## rhombohedral ZnGeN2 (zinc germanium nitride) in R3m, #160, (11-20) face, 8.0 Å thick film
GGA-PBE results
ionisation energy: 5.50 eV

## WS2 (tungsten disulfide), nanosheet
r²SCAN results
ionisation energy: 5.89 eV

## Sn2GeS2Se4, sheet
GGA-PBEsol results
remark: doubtful
ionisation energy: 5.73 eV

## trigonal cadmium zinc telluride (CdZnTe2) in P3m1, #156, (11-20) face, 11.0 Å thick film
PBE0@PBE results
ionisation energy: 6.12 eV

## BSb (boron antimonide), (110)-oriented film, thickness ≈ 8 Å
GGA-PBEsol results
ionisation energy: 4.82 eV

## rhombohedral Sb2Te3 (antimony telluride) in R-3m, #166, nanosheet, 1L nanosheet
PW91 results
ionisation energy: 4.08 eV

## NaCl-type strontium oxide (001), 13.0 Å thick film
GGA-PBE results
ionisation energy: 3.58 eV

## Hf2ZrS4Te2, neutral Zr(Hf) center in a sheet, 36-atom simulation cell
HSE06@PBE results
ionisation energy: 6.01 eV

## Al6Te3Se2S, nanosheet
GGA-PBEsol results
remark: doubtful
ionisation energy: 5.08 eV

## RbAuI3 in C2/m, (010) surface, 11.8 Å film
r²SCAN results
ionisation energy: 6.15 eV

## InN (indium nitride), (10-10) face, 9.2 Å thick film
GGA-PBEsol results
ionisation energy: 5.16 eV

## 1T-HfS2 in P-3m1, sheet, 2 layers
DFT-LDA results
ionisation energy: 6.37 eV

## GaAs (gallium arsenide), (110) face, 22.0 Å thick film
HSE06@PBE results
ionisation energy: 5.24 eV
lab value: ionisation energy 5.47 eV ((110) face)

## orthorhombic TiO2 (titanium dioxide) in Pnma, #62, (001) face, 18.0 Å thick film
GGA-PBEsol results
ionisation energy: 6.65 eV
lab value: TiO2 (P42/mnm): ionisation energy 7.36 eV (single crystal, (001) face, photoelectron spectroscopy)

## orthorhombic ZrO2 (zirconia) in Pca2_1, #29, (100) face, 5.3 Å thick film
GGA-PBEsol results
ionisation energy: 7.36 eV

## K2Te in Fm-3m, (111) surface, 14.3 Å film
r²SCAN results
ionisation energy: 3.65 eV

## monoclinic barium lanthanum niobium oxide (Ba2LaNbO6) in C2/m, #12, (010) face, 9.2 Å thick film
AM05 results
ionisation energy: 4.76 eV

## orthorhombic BN (boron nitride) in Fmm2, #42, nanosheet, 1L nanosheet
DFT-LDA results
ionisation energy: 6.12 eV

## tetragonal Ge (germanium) in P4_32_12, #96, (001) face, 8.8-Å-thick slab passivated with hydrogen
GGA-PBEsol results
ionisation energy: 5.11 eV

## galena (lead sulfide), (110) face, 12.5 Å thick film
HSE results
ionisation energy: 4.87 eV
lab value: PbS (Fm-3m): ionisation energy 5 eV (photoemission threshold)

## tetragonal HfO2 (hafnium oxide) in P4_2/nmc, #137, (100) face, 8.9 Å thick film
rev-vdW-DF2 results
ionisation energy: 5.37 eV

## orthorhombic strontium calcium hydride (SrCaH4) in Pmc2_1, #26, (010) face, 20.8 Å thick film
GGA-PBEsol results
ionisation energy: 3.87 eV

## rock-salt cesium iodide (001), 7.8 Å thick film
r²SCAN results
ionisation energy: 5.67 eV
lab value: CsI (Pm-3m): ionisation energy 6.4 eV (photoemission threshold)

## tungsten molybdenum sulfide (WMo2S6), neutral V(S) center in a sheet, 36-atom simulation cell
r2SCAN+D3(BJ) results
ionisation energy: 5.95 eV